Formula & Space group & System & lab value & Theory & Result \\
\hline
rhombohedral Mg$_{2}$PtZn$_{3}$ & R$\bar{3}$m & - & - & DFT-HSE06 & lowest ω$_{opt}$(Γ) (< 0 if imaginary) 71.66 cm⁻¹ \\
orthorhombic PtRhVW & Pmmm & - & - & DFT-HSE06 & lowest ω$_{opt}$(Γ) (< 0 if imaginary) 113.8 cm⁻¹ \\
orthorhombic Sr$_{2}$Ta$_{2}$O$_{7}$ (strontium pyrotantalate) & Cmcm & under an applied pressure of 20 GPa & - & DFT-r2SCAN & lowest ω$_{opt}$(Γ) (< 0 if imaginary) -121.7 cm⁻¹; mean clamped-ion dielectric constant 4.318; polarization-averaged long-wavelength refractive index 2.078 \\
Ge2N2S & I4/mmm & - & - & WC & lowest ω$_{opt}$(Γ) (< 0 if imaginary) -215.8 cm⁻¹ \\
GeO2 & I-4m2 & - & GeO2 (P42/mnm): thermal conductivity = 52.9 W/(m K) (film, 1100 nm, along c, 300 K, time-domain thermoreflectance) & DFT-r2SCAN & lowest ω$_{opt}$(Γ) (< 0 if imaginary) 14.62 cm⁻¹; orientation-averaged phonon thermal conductivity at 300 K 6.473 W/m·K; phonon thermal conductivity κ$_{ph}$ in the plane normal to c at 300 K 4.704 W/m·K; κ$_{L}$,c(300 K) 10.01 W/m·K; isotopically pure lattice thermal conductivity κ$_{pure}$ at 300 K, averaged over x, y and z 6.540 W/m·K \\
MgWS4 & P2/c & - & - & DFT-r2SCAN & lowest ω$_{opt}$(Γ) (< 0 if imaginary) 30.92 cm⁻¹ \\
Fe5Ga & C2/m & +1.6% uniaxial strain along [010] & - & PET-OMat-S (machine-learned potential) & lowest ω$_{opt}$(Γ) (< 0 if imaginary) 122.3 cm⁻¹ \\
tetragonal AsPbTi$_{2}$Zr$_{2}$ & I4mm & - & - & DFT-r2SCAN & lowest ω$_{opt}$(Γ) (< 0 if imaginary) 91.12 cm⁻¹ \\
rhombohedral Lu$_{2}$O$_{6}$TiZn & R$\bar{3}$ & cell parameters taken from La$_{2}$ZnTiO$_{6}$ & - & DFT-r2SCAN & lowest ω$_{opt}$(Γ) (< 0 if imaginary) 102.4 cm⁻¹; mean clamped-ion dielectric constant 4.775; polarization-averaged long-wavelength refractive index 2.185; refractive index difference n$_{e}$ − n$_{o}$ 0.014 \\
tetragonal Si$_{5}$Sn & I$\bar{4}$m2 & - & - & DFT-PBEsol & lowest ω$_{opt}$(Γ) (< 0 if imaginary) 80.92 cm⁻¹ \\
LiSr2AgSb2 & P-6m2 & - & - & MACE-MPA-0 (machine-learned potential) & lowest ω$_{opt}$(Γ) (< 0 if imaginary) 25.20 cm⁻¹ \\
PtS & P42/m & -1.5% biaxial strain in the (001) plane & - & GFN1-xTB (tight binding) & lowest ω$_{opt}$(Γ) (< 0 if imaginary) 54.05 cm⁻¹ \\
CrGe4 & Im-3m & - & - & MACE-MPA-0 (machine-learned potential) & lowest ω$_{opt}$(Γ) (< 0 if imaginary) 40.80 cm⁻¹ \\
orthorhombic As$_{3}$BiIn$_{4}$ & Amm2 & - & - & GFN1-xTB (tight binding) & lowest ω$_{opt}$(Γ) (< 0 if imaginary) -29.20 cm⁻¹ \\
cubic Fe$_{4}$MgTi & F$\bar{4}$3m & - & - & PET-OMat-S (machine-learned potential) & lowest ω$_{opt}$(Γ) (< 0 if imaginary) 175.2 cm⁻¹ \\
shcherbinaite (vanadium pentoxide) & - & shear strain of +1.5% between the [010] and [100] directions & unstrained V2O5 (Pmmn): electronic permittivity = 4, refractive index = 2.42 & DFT-PBEsol & lowest ω$_{opt}$(Γ) (< 0 if imaginary) 63.29 cm⁻¹; mean clamped-ion dielectric constant 5.457; polarization-averaged long-wavelength refractive index 2.336 \\